First-principles data

rhombohedral ordered ZnSe0.5Te0.5 in R3m, no. 160, ε_[0001] = +2%, uniaxial by DFT (LDA) => theoretical smallest direct gap 0.391 eV; vs experimental value: unstrained ZnSe0.5Te0.5 (alloy, F-43m): band gap = 2.3 eV
Ti4MoCN4 in Imm2 by DFT (PBEsol) (remark: doubtful: it includes the strain energy of another functional's geometry) => ΔHf -1.45 eV per atom
trigonal KTlBr2 in P-3m1, no. 164 by optB88-vdW => theoretical band gap 3.20 eV
trigonal In2PI in P3m1, no. 156, pressurized to 4.5 GPa by PBE+D3(BJ) => theoretical band gap 0.00 eV
ZrSiC2 in P3m1, +1.6% biaxial strain in the (0001) plane by DFT (PBEsol) (remark: doubtful) => ε∞ (isotropic average) 15.06, isotropically averaged refractive index n(λ → ∞) 3.881
rhombohedral MnCoPt6 in R-3m, no. 166 by DFT (PBEsol) => net spin moment 0.77 μB per atom
VAsBr, two-dimensional crystal by DFT (PBE) (remark: doubtful) => electron affinity (EA) 3.96 eV
monoclinic TaPtSe4 in P2/m, no. 10 by rSCAN (remark: doubtful: it includes the strain energy of another functional's geometry) => ΔHf -0.56 eV per atom
hexagonal ScB7P8 in P-6m2, no. 187 by DFT (LDA) (remark: doubtful: it includes the strain energy of another functional's geometry) => ΔHf 0.29 eV per atom
Hf3NbTi2N6 in C2/m by DFT (PBEsol) => density of states within about 0.4 eV of the Fermi energy 0.411 states/eV per atom
monoclinic Hf3Ta3BC5 in Cm, no. 8, biaxially strained by -1.6% in the (001) plane by DFT (PBEsol) => maximum first-shell C–neighbour separation r_max 2.302 Å, εzz (z normal to the (001) plane) 0.949 %
tetragonal ordered Hf0.5Zr0.5O2 in P-4m2, no. 115, pressurized to 16 GPa by DFT (PBE) => lowest optical phonon frequency at Γ (imaginary shown as negative) 135.9 cm⁻¹
tetragonal Ba2ZrTiO6 in P4mm, no. 99 by rigid-ion Morse (force field) (remark: doubtful) => lowest optical phonon frequency at Γ (imaginary shown as negative) 105.3 cm⁻¹
FeSbO4 in F222 by DFT (r2SCAN) => unit cell dimension a 5.474 Å, length of lattice vector b 5.476 Å, c-axis lattice parameter 9.888 Å, theoretical density 5.415 g/cm³, mean nearest-neighbour (NN) spacing 1.973 Å, shortest Sb nearest-neighbour distance 1.963 Å; vs experimental value: FeSbO4 (rutile, P42/mnm): density = 6 g/cm³ (powder)
Cu3Au-type PtCu3 by DFT (r2SCAN) => density of states within about 0.2 eV of the Fermi energy 0.413 states/eV per atom
tetragonal ZnSn3O4 in P4mm, no. 99 by rev-vdW-DF2 => theoretical smallest direct gap 1.690 eV
rhombohedral Hf2ZrTiO8 in R3m, no. 160, pressurized to 4 GPa by DFT (PBE) => harmonic mean of the directional hole effective masses 0.753 mₑ
WMo3Te8 in P-6m2, +1% uniaxial strain along [1-100] by r²SCAN+rVV10 (remark: doubtful) => harmonic mean of the directional hole effective masses 1.394 mₑ
cubic boron arsenide by GW (G₀W₀@PBEsol) => theoretical band gap 1.79 eV; vs experimental value: band gap = 1.82 eV (zincblende)
trigonal ordered Si0.5Sn0.5 in P3m1, no. 156 by DFT (PBEsol) => bulk modulus B 57 GPa
face-centered cubic metallic rhodium by DFT (LDA) => density of states within about 0.2 eV of the Fermi energy 1.279 states/eV per atom, average electron speed at the Fermi level 6.179 10⁵ m/s
monoclinic InGaAlP3 in Cm, no. 8, uniaxial [010] strain of +1%, laterally clamped by PBE+D3(BJ) => harmonic mean of the directional hole effective masses 0.242 mₑ
tetragonal Sc2PN in P4/mmm, no. 123 by DFT (PBE) => density of states within about 0.2 eV of the Fermi energy 0.079 states/eV per atom, GH 90.93 GPa, E_Hill 219.2 GPa, elastic tensor component C11 240.8 GPa, elastic tensor component C12 73.10 GPa, elastic tensor component C13 56.22 GPa
LiCo3O6 in C2/m, +2% biaxial strain in the (001) plane by DFT (r2SCAN) => net spin moment 0.20 μB per atom
monoclinic In2Al2S5O in C2, no. 5, ε_[100] = +2%, uniaxial by DFT (PBE) => theoretical smallest direct gap 0.774 eV
orthorhombic Na2Mg2CS in Pmm2, no. 25 by PET-OMAD-S (machine-learned potential) (remark: without LO-TO splitting) => highest-frequency Γ mode without LO–TO splitting 620 cm⁻¹
Fe2Co2PdNi in P4/mmm by MACE-MPA-0 (machine-learned potential) (remark: without LO-TO splitting) => highest-frequency Γ mode without LO–TO splitting 226 cm⁻¹
hexagonal tin carbide in P63/mmc, no. 194 by PET-OMAD-S+D3(BJ) (machine-learned potential) => volume per atom 20.8 Å3/atom
gamma''-iron mononitride, ε_[110] = +0.8%, uniaxial by DFT (PBEsol) (remark: without LO-TO splitting) => highest-frequency Γ mode without LO–TO splitting 649 cm⁻¹
cubic cobalt in Fm-3m, no. 225 by DFT (PBE) => elastic tensor component C12 175.3 GPa, elastic tensor component C44 146.4 GPa, largest atomic spin magnetic moment 1.642 μB; vs experimental value: C12 = 160 GPa (298 K), C44 = 92 GPa (298 K); Co (cubic close-packed (fcc), nanocrystalline, Fm-3m): ordered moment = 1.8 μB (film, 21.6 nm, for Co, 300 K, SQUID magnetometry)
A-type lanthanum(III) oxide, ε_[1-100] = +2%, uniaxial by PET-MAD-S 1.6 (machine-learned potential) => volume per atom 16.4 Å3/atom; vs experimental value: unstrained La2O3 (Ia-3): volume = 18.62 Å³/atom (diffraction)
zinc-blende aluminum arsenide in F-43m, no. 216, ε_[111] = +0.75%, uniaxial by DFT (PBEsol) => volume per atom 23.0 Å3/atom; vs experimental value: unstrained AlAs (F-43m): volume = 22.67 Å³/atom (diffraction)